Simulation summary

rocksalt zirconium nitride (Fm$\bar{3}$m, no. 225); PET-MAD-S 1.6 (machine-learned potential); G$_{VRH}$ 132.2 GPa; Young's modulus E in the Hill approximation 327.6 GPa; C$_{11}$ 477.9 GPa; C$_{12}$ 75.13 GPa; C$_{44}$ 99.06 GPa; VRH Poisson's ratio 0.239; vs expt.: shear modulus 159 GPa (NaCl type), Young's modulus 510 GPa (fcc), C11 471 GPa (295 K, neutron scattering), C12 88 GPa (295 K, neutron scattering), C44 138 GPa (rock salt), Poisson's ratio 0.22 (sound velocity)
RuFeSrBaO$_6$ (R$\bar{3}$m, no. 166), 2/2 SL; PET-OMat-S (machine-learned potential); G$_{VRH}$ 79.29 GPa; Young's modulus E in the Hill approximation 201.5 GPa; VRH Poisson's ratio 0.270; polycrystalline longitudinal sound velocity 6.384 km/s; polycrystalline transverse sound velocity 3.581 km/s; Debye temperature from elastic constants 506.8 K
Zn$_2$CdSeTe$_2$ (C222, no. 21); PET-OMat-S (machine-learned potential); G$_{VRH}$ 20.93 GPa; Young's modulus E in the Hill approximation 54.69 GPa; VRH Poisson's ratio 0.307; polycrystalline longitudinal sound velocity 3.531 km/s; polycrystalline transverse sound velocity 1.864 km/s; Debye temperature from elastic constants 208.0 K
Ir$_{10}$TiTa (Pmmm, no. 47), 1/1 SL; SevenNet-0 (machine-learned potential); G$_{VRH}$ 61.92 GPa; Young's modulus E in the Hill approximation 174.2 GPa; VRH Poisson's ratio 0.407; polycrystalline longitudinal sound velocity 4.437 km/s; polycrystalline transverse sound velocity 1.756 km/s; Debye temperature from elastic constants 241.1 K
Ba4Hg3Ga (Pmm2); PET-OMat-S (machine-learned potential); G$_{VRH}$ 6.09 GPa; Young's modulus E in the Hill approximation 16.65 GPa; max. Γ phonon freq. (computed cell) 99.94 1/cm; VRH Poisson's ratio 0.366; polycrystalline longitudinal sound velocity 2.097 km/s; polycrystalline transverse sound velocity 0.965 km/s
KRbH$_2$S$_2$O$_6$ (P1, no. 1), 1/1 SL; MACE-MPA-0+D3(BJ) (machine-learned potential); G$_{VRH}$ 11.73 GPa; Young's modulus E in the Hill approximation 29.71 GPa; max. Γ phonon freq. (computed cell) 3013 1/cm; VRH Poisson's ratio 0.266; polycrystalline longitudinal sound velocity 3.708 km/s; polycrystalline transverse sound velocity 2.094 km/s
HfTaSi (Ima2); PET-MAD-S 1.6 (machine-learned potential); G$_{VRH}$ 102.8 GPa; Young's modulus E in the Hill approximation 254.0 GPa; VRH Poisson's ratio 0.235; polycrystalline longitudinal sound velocity 4.868 km/s; polycrystalline transverse sound velocity 2.864 km/s; Debye temperature from elastic constants 366.7 K
CdPt$_5$ (Cmmm, no. 65); SevenNet-0 (machine-learned potential); G$_{VRH}$ 34.55 GPa; Young's modulus E in the Hill approximation 98.04 GPa; max. Γ phonon freq. (computed cell) 158.2 1/cm; VRH Poisson's ratio 0.419; polycrystalline longitudinal sound velocity 3.673 km/s; polycrystalline transverse sound velocity 1.374 km/s
Cu$_4$AuAg (Amm2, no. 38), 1/1 SL; EAM (force field); G$_{VRH}$ 20.10 GPa; Young's modulus E in the Hill approximation 57.06 GPa; max. Γ phonon freq. (computed cell) 210.3 1/cm; VRH Poisson's ratio 0.419; polycrystalline longitudinal sound velocity 3.595 km/s; polycrystalline transverse sound velocity 1.341 km/s
SrBaO$_2$ (P$\bar{6}$m2, no. 187), 1/1 SL; PBEsol; G$_{VRH}$ 37.99 GPa; Young's modulus E in the Hill approximation 98.80 GPa; VRH Poisson's ratio 0.300; polycrystalline longitudinal sound velocity 4.761 km/s; polycrystalline transverse sound velocity 2.543 km/s; Debye temperature from elastic constants 321.8 K
Cr$_4$TaHf (F$\bar{4}$3m, no. 216); MACE-MPA-0 (machine-learned potential); G$_{VRH}$ 71.85 GPa; Young's modulus E in the Hill approximation 192.9 GPa; C$_{11}$ 282.2 GPa; C$_{12}$ 165.4 GPa; C$_{44}$ 82.50 GPa; max. Γ phonon freq. (computed cell) 287.9 1/cm
TaAsP (Cm, no. 8); PET-OMAD-S (machine-learned potential); G$_{VRH}$ 92.09 GPa; Young's modulus E in the Hill approximation 228.5 GPa; max. Γ phonon freq. (computed cell) 359.6 1/cm; VRH Poisson's ratio 0.241; polycrystalline longitudinal sound velocity 5.314 km/s; polycrystalline transverse sound velocity 3.105 km/s
Rh$_2$LaSi$_2$O (I4/mmm, no. 139); SevenNet-l3i5 (machine-learned potential); G$_{VRH}$ 26.01 GPa; Young's modulus E in the Hill approximation 73.90 GPa; C$_{11}$ 184.6 GPa; C$_{12}$ 126.5 GPa; C$_{13}$ 143.0 GPa; C$_{33}$ 215.9 GPa
GaYSiGe (P4/mmm, no. 123), 1/1 SL; SevenNet-0 (machine-learned potential); G$_{VRH}$ 14.14 GPa; Young's modulus E in the Hill approximation 39.28 GPa; C$_{11}$ 64.75 GPa; C$_{12}$ 51.78 GPa; C$_{13}$ 56.36 GPa; C$_{33}$ 77.65 GPa
Ni8N (Fm-3m); SevenNet-l3i5 (machine-learned potential); G$_{VRH}$ 62.60 GPa; Young's modulus E in the Hill approximation 173.8 GPa; C$_{11}$ 340.7 GPa; C$_{12}$ 218.4 GPa; C$_{44}$ 63.59 GPa; max. Γ phonon freq. (computed cell) 625.0 1/cm
FeMnWMoV$_4$ (Pm, no. 6), 2/2 SL; SevenNet-0 (machine-learned potential); G$_{VRH}$ 20.61 GPa; Young's modulus E in the Hill approximation 59.96 GPa; VRH Poisson's ratio 0.455; polycrystalline longitudinal sound velocity 5.153 km/s; polycrystalline transverse sound velocity 1.486 km/s; Debye temperature from elastic constants 213.4 K